{"formula": "SrC2-II", "sg": "C2/c", "xc": "DFT-PBEsol", "remark": "without LO-TO splitting", "top zone-centre optical mode [1/cm]": 1872, "measured": "SrC2 (I4/mmm): highest zone-centre phonon = 1850 cm⁻¹ (powder)"}
{"formula": "PtBa", "sg": "P6_3/mmc, No. 194", "xc": "DFT-r2SCAN", "remark": "without LO-TO splitting", "top zone-centre optical mode [1/cm]": 143}